Compound & Space group & System & Theory & Result & expt. \\
\hline
Cd2SnSiAs4 & I-4 & Ag on Cd's site & r2SCAN+rVV10, against HSE06's band edges & acceptor ionization energy 0.35 eV; energy separation between the deepest defect level and the nearest band edge 0.35 eV & - \\
VNi$_{8}$ & I4/mmm & - & DFT (r2SCAN) & net magnetic moment μ 0.3 μB/atom & - \\
Ba$_{4}$PtO$_{6}$ & R$\bar{3}$c & - & DFT (r2SCAN) & net magnetic moment μ 0.0 μB/atom & - \\
LaSnO & P4/nmm & spin-paired calculation & DFT (r2SCAN) & atomic volume 23 Å³ per atom & - \\
CdAlSbSe & R3m & - & r2SCANh & net magnetic moment μ 0.0 μB/atom & - \\
Ca$_{2}$FeReO$_{6}$ & P2$_{1}$/c & - & DFT (r2SCAN) & bulk modulus 175 GPa & bulk modulus 189 GPa (powder, 295 K, synchrotron XRD in a diamond anvil cell to about 30 GPa) \\
Mg2CdZnSe4 & I-42m & - & HSE06 with spin-orbit coupling & E$_{g}$,dir − E$_{g}$ (HSE06+SOC) 0.00 eV; E$_{g}$(HSE06) − E$_{g}$(HSE06+SOC) 0.14 eV & - \\
thortveitite-type lutetium pyrosilicate & - & - & PBEsol, at the ground state's structure & Ce(III) 5d level depth below E$_{C}$ (est.) 0.41 eV & - \\